formula, space group, system, observed, theory, remark, result
cubic TaW, Pm-3m, -, -, RPBE, doubtful: it includes the strain energy of another functional's geometry, energy relative to the P2/m structure -46.92 meV/atom
hexagonal Co2Ru2SiGe, P-6m2, at 4 gigapascals, -, DFT-PBE, -, volume 12.3 Å³/atom
monoclinic B6N5P, Cm, -, -, DFT-PBEsol, -, computed band gap 1.18 eV
LiMnAs, P4/nmm, +1% uniaxial strain along [110], "unstrained LiMnAs (tetragonal, antiferromagnetic, P4/nmm): ordered moment 3.72 μB (for Mn, 1.6 K, neutron powder diffraction)", DFT-PBEsol, -, "density of states within about 0.2 eV of the Fermi level 0.411 states/eV per atom; spin polarisation near the Fermi level 6.45 %; largest spin moment on one atom 1.681 μB; energy relative to the unstrained cell 0.736 meV/atom; uniaxial stress, positive in tension 1.779 GPa"
orthorhombic VWN2, Imm2, -, -, DFT-PBEsol, -, volume 9.3 Å³/atom
monoclinic AlCl3, C2/m, "(001) biaxial strain, ε = +1.5%", -, PBE+D3, -, computed smallest direct gap 5.075 eV
InSc2AlN4, P-4m2, +0.75% biaxial strain in the (001) plane, -, DFT-PBEsol, -, lattice constant a 3.421 Å; lattice constant c 9.261 Å; density 4.408 g/cm³; mean distance to the nearest neighbour 2.041 Å; shortest distance from In to its first shell of neighbours 2.155 Å; longest distance from In to its first shell of neighbours 2.155 Å
tetragonal CrTiN2, P4/mmm, -, -, DFT (r2SCAN), -, net moment 0.64 μB/atom
rhombohedral Cd2AsCl, R-3m, at 6 gigapascals, -, DFT-PBE, -, density of states within about 0.2 eV of the Fermi level 0.200 states/eV per atom; mean Fermi velocity 6.189 10⁵ m/s
orthorhombic HfTaTiO6, Imm2, -, -, SevenNet-0 (machine-learned potential), -, volume 10.3 Å³/atom
In3AlO6, R3, -, -, SevenNet-0 (machine-learned potential), -, bulk modulus 160 GPa
Ba2SnGeF8, P4mm, -, -, vdW-DF-C09, -, mean electron mass 0.68 m_e
PtS2, -, "sheet, +2% biaxial strain in its plane", -, DFT (r2SCAN), -, electron affinity 4.71 eV
monoclinic WTa3SeTe7, Pm, -, -, rev-vdW-DF2, -, volume 25.6 Å³/atom
rhombohedral CoPdSi4, R-3m, uniaxially strained by -1% along [0001], -, DFT (r2SCAN), -, lattice constant a 3.857 Å; lattice constant c 39.21 Å; density 5.476 g/cm³; mean distance to the nearest neighbour 2.321 Å; shortest distance from Co to its first shell of neighbours 2.214 Å; longest distance from Co to its first shell of neighbours 2.358 Å
monoclinic HfTiIr2Si4, Pm, -, -, PET-MAD-S 1.6 (machine-learned potential), -, bulk modulus 127 GPa
spinel Mg2GeO4, -, -, "Mg2GeO4 (spinel, Fd-3m): optical gap 5.1 eV (film, spectroscopic ellipsometry)", hybrid DFT (HSE06), -, computed band gap 5.14 eV
rhombohedral Al2Se3, R-3c, at the lattice parameters of Al2S3, -, DFT-PBEsol, -, hole mass (harmonic mean over directions) 0.445 m_e
hexagonal ReSSe, P-6m2, at the lattice parameters of WSSe, -, DFT (LDA), -, net moment 0.00 μB/atom
SnBiGaSe4, -, "sheet, on the lattice of SnBiSbSe4", -, HSE03, -, computed band gap 0.40 eV
tetragonal MnCoNi, I4mm, -, -, DFT-PBEsol, -, lattice constant a 2.890 Å; lattice constant c 7.621 Å; density 9.004 g/cm³; mean distance to the nearest neighbour 2.390 Å
monoclinic GaAlN2O8, C2, -, -, DFT-PBE, -, computed band gap 4.25 eV
GeSi4C5, R3m, at 2.5 GPa, -, DFT-PBEsol, -, lattice constant a 2.989 Å; lattice constant c 41.93 Å; density 3.762 g/cm³; mean distance to the nearest neighbour 1.831 Å; shortest distance from Ge to its first shell of neighbours 1.893 Å; longest distance from Ge to its first shell of neighbours 1.893 Å
tetragonal SrAl2ZrO6, I-42m, -, -, HSE06@PBE, -, computed band gap 4.68 eV
cubic NbP, Fm-3m, -, -, PW91, -, density of states within about 0.2 eV of the Fermi level 0.773 states/eV per atom
SnGe2SiO8, C2, -, -, MACE-MPA-0 (machine-learned potential), -, shear modulus (Hill average) 22.22 GPa; Young's modulus (Hill average) 45.81 GPa; Poisson's ratio (Hill average) 0.031; longitudinal speed of sound in a polycrystal 3.655 km/s; transverse speed of sound in a polycrystal 2.543 km/s; elastic Debye temperature 320.6 K
tetragonal Sc2O2S, I4/mmm, -, -, GW (G0W0@PBE), -, computed smallest direct gap 3.836 eV
Al2ZrO5, Cmcm, +3.38% shear strain between [100] and [001], -, MACE-MPA-0 (machine-learned potential), -, energy relative to the unstrained cell 4.195 meV/atom; shear stress 3.431 GPa
monoclinic YSc2InN4, P2/m, -, -, RPBE, -, mean electron mass 0.29 m_e
monoclinic WGeO4, P2/c, -, -, DFT (r2SCAN), -, density 6.349 g/cm³; mean distance to the nearest neighbour 1.860 Å; lattice constant a 4.767 Å; lattice constant b 7.078 Å; lattice constant c 4.990 Å; β of the conventional cell 95.44 °
trigonal CdHgZnS3, P3m1, "(0001) biaxial strain, ε = -1%", -, PBE0@PBE, -, computed band gap 2.07 eV
rhombohedral PbSiPAs, R3m, at 2 gigapascals, -, DFT (LDA), -, volume 21.9 Å³/atom